PbZnO2 (P4mm), two-dimensional (2D) nanosheet, 1 layer
functional: DFT-LDA
remark: doubtful
valence band maximum below the vacuum level: 3.74 eV

PdTl2Cl6 (Fm-3m), (111) surface, 11.2 Å film
functional: HSE06 hybrid DFT
theoretical smallest direct gap: 2.467 eV

Y2Au3Al4Sn (C222), aluminum-site zinc (site 1 of 3), 1 in 12
functional: r2SCAN meta-GGA
density of states within about 0.4 eV of the Fermi energy: 0.312 states/eV per atom

Cs2TiSb2 (Ibam), neutral interstitial cesium, 30-atom cell
functional: r2SCAN meta-GGA
largest displacement magnitude among host-lattice atoms: 2.526 Å

Pb2ClF5 (I4mm)
functional: MGGAC
electron effective mass m*: 0.56 m_0

Ti4VN4 (I4/m)
functional: r2SCAN+D3(BJ)
density of states within about 0.2 eV of the Fermi energy: 0.420 states/eV per atom

Mg6In2Ga (P-62m), Cd substituting for In, 1 in 6
functional: WC
remark: doubtful
density of states within about 0.4 eV of the Fermi energy: 0.312 states/eV per atom

Ca4Cu8SiGeAs6 (I-42m)
functional: GGA-PBEsol
bulk modulus K: 91 GPa

Pt4Pd5Zn4 (I4/m), (110) surface, 6.8 Å film
functional: GGA-PBEsol
work function Φ: 5.05 eV

LaYNi4Sn2 (11-20) surface (P-6m2), 10.9 Å film
functional: HSE06 hybrid DFT
density of states within about 0.2 eV of the Fermi energy: 0.586 states/eV per atom

Co9B2Si4 (I-42m), neutral missing cobalt atom (4-fold site), 30-atom cell
functional: r2SCAN meta-GGA
density of states within about 0.4 eV of the Fermi energy: 0.518 states/eV per atom
DOS spin polarization near EF: -24.51 %
net spin magnetisation per cell: 11.93 μ_B
largest local magnetic moment (spin contribution): 1.060 μ_B

Hf5Ga2Sb (Fmmm), neutral Hf interstitial, 32-atom cell, from the pure elements
functional: HSE06 hybrid DFT
remark: doubtful: it includes the strain energy of another functional's geometry
defect formation energy: 4.35 eV

SrAgZnSi2 (100) surface (I-4m2), 8.5 Å film
functional: r2SCAN+D3(BJ)
density of states within about 0.2 eV of the Fermi energy: 0.348 states/eV per atom

NbW3S3Se5 (Pm), neutral Nb interstitial, 24-atom cell, from the pure elements
functional: rVV10
remark: doubtful: the cells may differ in a second way, such as a distortion that only some of them made, so their differences needn't come from the stated change
defect formation energy: 1.32 eV

NbCoB2 (Pnma)
functional: PET-OMAD-S (machine-learned potential)
atomic volume: 9.4 Å3/atom
lab value: volume 9.72 Å³/atom (diffraction)

SrCu (Pnma), neutral missing copper atom (site 1 of 2), 32-atom cell, Cu-rich
functional: HSE06 hybrid DFT
remark: doubtful: it includes the strain energy of another functional's geometry
defect formation energy: 0.33 eV